NiAs-type PtSn (space group P63/mmc) | PBEsol+SOC | volume per atom: 20.0 Å^3/atom [expt.: volume = 19.91 Å³/atom (diffraction)]
ScGaAl2N4 (space group P-42m, tetragonal), +3.6% biaxial strain in the (001) plane | PBE | elastic strain energy: 17.05 meV atom⁻¹ | avg. in-plane stress (+ = tension): 6.066 GPa
Na (space group Im-3m), started as bcc | LDA | Poisson's ratio from the Hill-averaged bulk and shear moduli: 0.347 [expt.: Poisson's ratio = 0.342 (bcc)]
TiTaNb2C4 (space group I-4m2, tetragonal) | PBEsol | bulk modulus B: 316 GPa
B2PSb (space group P-4m2, tetragonal), at 2 GPa | rSCAN | direction-averaged hole mass mh (harmonic mean): 0.229 m₀
NbC (niobium carbide) (space group P-6m2, hexagonal), on the lattice of MoC | PBEsol | density of states within about 0.2 eV of the Fermi energy: 0.670 states/eV per atom | average vF: 4.372 10⁵ m/s | free-carrier plasma energy averaged over all directions: 6.142 eV | ab-plane unscreened plasma frequency: 6.088 eV | Drude plasma frequency for light polarized along c: 6.248 eV | directionally averaged resistivity–mean free path product: 6.515 10⁻¹⁶ Ω m²
AlB2-type HfB2 (space group P6/mmm) | PW91 | volume per atom: 10.0 Å^3/atom [expt.: volume = 9.90 Å³/atom (diffraction)]
CdAl2S4 (space group Fd-3m), on the lattice of ZnAl2S4 | HSE06@PBE | calculated bandgap: 3.54 eV [expt.: unstrained CdAl2S4 (tetragonal, I-4): band gap = 4.2 eV (approximate)]
ordered Sn0.5Ge0.5O2 (space group Cmmm, orthorhombic) | PBEsol on HSE06 bands+SOC | spherically averaged electron mobility μn (300 K): 382.3 cm2/V·s
HfTa3B8 (space group P6/mmm, hexagonal) | PBEsol | calculated density: 12.15 g/cm^3 | average nearest-neighbor distance ⟨dNN⟩: 2.000 Å | lattice constant a: 6.196 Å | c: 3.320 Å | average bond length from Hf to its 12 closest atoms: 2.446 Å | average bond length from Ta to its 12 closest atoms: 2.438 Å
GaP (gallium phosphide), -2% biaxial strain in the (111) plane | PBEsol | bulk modulus B: 97 GPa [expt.: unstrained GaP (zincblende, F-43m): bulk modulus = 87.4 GPa (EXAFS)]
BaBi3 (space group Pm-3m, cubic) | PBEsol | lowest zone-center optical phonon frequency (negative if imaginary): 45.90 cm-1
tetragonal TlInTe2 (space group I4/mcm) | PBEsol | volume per atom: 31.5 Å^3/atom [expt.: volume = 32.28 Å³/atom (diffraction)]
Ag2ZnGe (space group F-43m, cubic), on the lattice of Li2ZnGe | PBEsol+D3(BJ) | calculated bandgap: 0.00 eV
TaCo2Al (space group P4/mmm, tetragonal) | LDA | heat of formation: -0.43 eV per atom
cubic barium fluoride (space group Fm-3m, cubic), at 7.5 GPa | PBEsol+D3(BJ) | volume per atom: 17.2 Å^3/atom [expt.: BaF2 (Fm-3m) at ambient pressure: volume = 19.86 Å³/atom (diffraction)]
HfZrBSi (space group P4/mmm) | PBEsol | density of states within about 0.2 eV of the Fermi energy: 0.387 states/eV per atom | average vF: 6.765 10⁵ m/s | GH: 72.57 GPa | Young's modulus (Voigt–Reuss–Hill average): 186.1 GPa | C11: 233.6 GPa | C12: 153.6 GPa
rock salt cesium fluoride, at 4 GPa | GLLB-SC | direction-averaged hole mass mh (harmonic mean): 1.111 m₀
GaAl2N3 (space group I-4m2) | PBEsol | θD^el: 774.0 K
ordered Hf0.5Ti0.5C (space group P4/mmm, tetragonal) | PET-OMat-S (machine-learned potential) | heat of formation: -0.87 eV per atom
half-Heusler titanium cobalt antimonide (space group F-43m, cubic), +2.4% biaxial strain in the (001) plane | PET-OMAD-S (machine-learned potential) | elastic strain energy: 16.45 meV atom⁻¹ | avg. in-plane stress (+ = tension): 6.452 GPa
AlN (aluminum nitride), +1% biaxial strain in the (10-10) plane | PBEsol | c: 5.039 Å | calculated density: 3.204 g/cm^3 | average nearest-neighbor distance ⟨dNN⟩: 1.897 Å | shortest center-to-vertex distance in the N coordination polyhedron: 1.897 Å | longest center-to-vertex distance in the N coordination polyhedron: 1.916 Å | ε⊥ (normal to the (10-10) plane): -0.631 % [expt.: unstrained AlN (cph, P63mc): a = 3.11, c = 4.965 Å; unstrained AlN (hexagonal, P63mc): density = 3.26 g/cm³ (theoretical)]
ZnO (space group F-43m), +1.5% biaxial strain in the (111) plane | PBEsol | volume per atom: 12.0 Å^3/atom [expt.: unstrained ZnO (P63mc): volume = 11.90 Å³/atom (298 K, diffraction)]
Na4IF3 (space group Pm-3m) | LDA | bulk modulus B: 33 GPa